Simulation summary

Compound; Space group; System; Functional; Result; expt.
α-CdSO4; -; -; PBEsol; "lattice constant a 6.544 Å; lattice constant b 4.726 Å; lattice constant c 4.759 Å; density 4.705 g/cm³; mean distance to the nearest neighbour 1.611 Å"; a = 6.558, b = 4.698, c = 4.719 Å (diffraction, on the paper's own axes), density = 4.69 g/cm³ (orthorhombic, 298 K)
TaNiSi; F-43m; -; PBEsol; "lattice constant a 5.611 Å; density 10.07 g/cm³; mean distance to the nearest neighbour 2.429 Å"; -
Sn3Ge8C; Pm, no. 6; -; LDA; "lattice constant a 7.038 Å; lattice constant b 3.945 Å; lattice constant c 9.807 Å; density 5.788 g/cm³; mean distance to the nearest neighbour 2.333 Å; β of the conventional cell 90.77 °"; -
NbW3S7Se; Pm; -; PBE+D3(BJ); "lattice constant a 5.558 Å; lattice constant b 3.206 Å; lattice constant c 12.06 Å; density 7.322 g/cm³; mean distance to the nearest neighbour 2.422 Å; β of the conventional cell 90.05 °"; -
GaAlNP; R3m, no. 160; at 5 GPa; r2SCAN; "lattice constant a 3.421 Å; lattice constant c 17.26 Å; density 4.035 g/cm³; mean distance to the nearest neighbour 2.041 Å; shortest distance from N to its first shell of neighbours 1.961 Å; longest distance from N to its first shell of neighbours 2.029 Å"; -
ordered Sc0.5In0.25Al0.25N; Cmmm, no. 65; -; PBE; "lattice constant a 6.329 Å; lattice constant b 8.995 Å; lattice constant c 3.143 Å; density 5.341 g/cm³; mean distance to the nearest neighbour 2.184 Å"; -
ordered GaSe0.5S0.5; P3m1, no. 156; +1% uniaxial strain along [11-20]; PBE+D3(BJ); "lattice constant a 3.697 Å; lattice constant c 31.18 Å; density 4.480 g/cm³; mean distance to the nearest neighbour 2.417 Å; shortest distance from S to its first shell of neighbours 2.378 Å; longest distance from S to its first shell of neighbours 2.387 Å"; -
IrCuAl; Fmmm; -; PBE; "lattice constant a 4.930 Å; lattice constant b 7.287 Å; lattice constant c 9.483 Å; density 11.03 g/cm³; mean distance to the nearest neighbour 2.521 Å"; -
TbFe4Ni6Si2; P4/nmm, no. 129; -; PBE; "lattice constant a 8.233 Å; lattice constant c 4.727 Å"; -
ordered AlP0.75As0.25; R3m, no. 160; -3% uniaxial strain along [1-100]; PBE; "lattice constant a 3.855 Å; lattice constant c 38.72 Å; density 2.703 g/cm³; mean distance to the nearest neighbour 2.377 Å; shortest distance from P to its first shell of neighbours 2.370 Å; longest distance from P to its first shell of neighbours 2.392 Å"; -
ordered Ga0.5Al0.5Sb; P3m1, no. 156; -3% biaxial strain in the (11-20) plane; PBE; "lattice constant a 4.315 Å; lattice constant c 7.005 Å; density 4.879 g/cm³; mean distance to the nearest neighbour 2.645 Å; shortest distance from Ga to its first shell of neighbours 2.645 Å; longest distance from Ga to its first shell of neighbours 2.676 Å"; -
CaOsO3; I4/mcm; +1.5% uniaxial strain along [110]; PBE; "lattice constant a 5.643 Å; lattice constant c 7.624 Å; density 7.616 g/cm³; mean distance to the nearest neighbour 2.068 Å; shortest distance from Ca to its first shell of neighbours 2.377 Å; longest distance from Ca to its first shell of neighbours 2.377 Å"; -
Li4Fe4As3Bi; P4mm, no. 99; -; PBEsol; "lattice constant a 5.403 Å; lattice constant c 6.216 Å; density 6.267 g/cm³; mean distance to the nearest neighbour 2.479 Å; shortest distance from Bi to its first shell of neighbours 2.568 Å; longest distance from Bi to its first shell of neighbours 2.754 Å"; -
Ti3C2Si; P63/mmc; -; PBEsol; "lattice constant a 3.042 Å; lattice constant c 17.59 Å; density 4.611 g/cm³; mean distance to the nearest neighbour 2.190 Å"; a = 3.065, c = 17.67 Å (powder, XRD), density = 4.52 g/cm³ (theoretical (X-ray) density)
ScCu2GaO4; P-3m1, no. 164; -3% biaxial strain in the (0001) plane; PBE; "lattice constant a 3.040 Å; lattice constant c 11.66 Å; density 5.440 g/cm³; mean distance to the nearest neighbour 1.903 Å; shortest distance from Ga to its first shell of neighbours 2.025 Å; longest distance from Ga to its first shell of neighbours 2.025 Å"; -
ordered Ga0.75Al0.25As; R3m, no. 160; +3% uniaxial strain along [1-100]; PBEsol; "lattice constant a 4.090 Å; lattice constant c 39.04 Å; density 4.812 g/cm³; mean distance to the nearest neighbour 2.456 Å; shortest distance from As to its first shell of neighbours 2.451 Å; longest distance from As to its first shell of neighbours 2.490 Å"; -
MgCu2GeTe4; I-4, no. 82; -; PBEsol; "lattice constant a 6.061 Å; lattice constant c 12.16 Å; density 5.459 g/cm³; mean distance to the nearest neighbour 2.583 Å"; -
Li2MgSnGe2; R3m, no. 160; -0.8% biaxial strain in the (0001) plane; PBE; "lattice constant a 4.464 Å; lattice constant c 22.14 Å; density 3.939 g/cm³; mean distance to the nearest neighbour 2.671 Å; shortest distance from Sn to its first shell of neighbours 2.678 Å; longest distance from Sn to its first shell of neighbours 3.326 Å"; -
Mn3Fe3Sn2; P4mm, no. 99; -; PBEsol; "lattice constant a 3.773 Å; lattice constant c 7.479 Å; density 8.886 g/cm³; mean distance to the nearest neighbour 2.635 Å"; -
HoNi9Ge4; I4/mcm, no. 140; -; PBE; "lattice constant a 7.905 Å; lattice constant c 11.73 Å"; -
LiCoGe2O6; C2/c, no. 15; -; PBE+U; "lattice constant a 10.30 Å; lattice constant b 8.445 Å; lattice constant c 5.628 Å; β of the conventional cell 110.3 °"; -
ordered Sn0.5Ge0.5Se0.5Te0.5; -; two-dimensional crystal, +3% uniaxial strain along a shortest lattice vector; rev-vdW-DF2; "lattice constant a 4.323 Å; lattice constant b 4.477 Å; mean distance to the nearest neighbour 2.731 Å; height between the outermost atoms 8.666 Å; shortest distance from Ge to its first shell of neighbours 2.541 Å; longest distance from Ge to its first shell of neighbours 2.863 Å"; -
Na2Be2O3; P2_1/c, no. 14; -; PBEsol; "lattice constant a 4.909 Å; lattice constant b 5.219 Å; lattice constant c 5.337 Å; density 2.962 g/cm³; mean distance to the nearest neighbour 1.800 Å; β of the conventional cell 113.3 °"; -
Sc3InO6; R3, no. 146; -; PBE; "lattice constant a 5.418 Å; lattice constant c 14.51 Å; density 4.670 g/cm³; mean distance to the nearest neighbour 2.087 Å; shortest distance from O to its first shell of neighbours 2.076 Å; longest distance from O to its first shell of neighbours 2.303 Å"; -